Computed values

According to PBE, W4SeS7 (Cm) has a hole conductivity effective mass (directional harmonic mean) of 0.647 m_0. According to r²SCAN, orthorhombic ditantalum pentoxide (Pmm2) (under biaxial strain of -3% in the (001) plane, other dimensions fixed) has an electron band mass of 0.59 m_0. At the PBE+D3(BJ) level, monoclinic I₃P₃Zr₂ (Pm) shows a density of states within about 0.2 eV of the Fermi energy of 0.215 states/eV per atom. At the SevenNet-0 (machine-learned potential) level, TaNbAs2P2 (Cm) (+1% uniaxial strain along [001]) shows a strain energy per atom of 0.476 meV/atom and a uniaxial normal stress (compression negative) of 0.930 GPa. At the mBJ level, Hf2SnSiO8 (Cmm2) (+1.5% biaxial strain in the (010) plane) shows an electron band mass of 0.56 m_0. According to r²SCAN, trigonal As₅In₆P (P3m1) (biaxial ε_∥ = +1.2%, (0001) plane) has a cell volume per atom of 28.5 Å³ per atom. At the HSE06@PBE level, rhombohedral ordered In₀.₅GaAl₀.₅O₃ (R3) (under +3.38% shear between [0001] and [11-20]) shows a calculated lowest direct band-gap energy E_dir of 4.544 eV. At the PBEsol level, hexagonal Ge₃Ti₅ (P6₃/mcm) (ε_[1-100] = -2%, uniaxial) shows a density of states within about 0.4 eV of the Fermi energy of 0.734 states/eV per atom, a strain energy per atom of 4.372 meV/atom and a uniaxial normal stress (compression negative) of -4.501 GPa. According to WC, orthorhombic hafnium(IV) oxide (Pca2₁) has a calculated lowest direct band-gap energy E_dir of 4.593 eV. In experiments on HfO2 (monoclinic, P21/c), the smallest direct gap is 5.61 eV (powder, 300 K, diffuse reflectance). At the PET-MAD-S 1.6 (machine-learned potential) level, rhombohedral C₂N₃Zr₅ (R-3m) shows a wavenumber of the lowest-lying optical phonon at the Brillouin zone centre (negative if imaginary) of 99.24 cm-1. At the rev-vdW-DF2 level, cubic molybdenum(IV) telluride (Pa-3) shows a total magnetic moment per atom of 0.67 μ_B/atom. According to GLLB-SC, rhombohedral strontium metagermanate (R32) has an electron band mass of 0.42 m_0.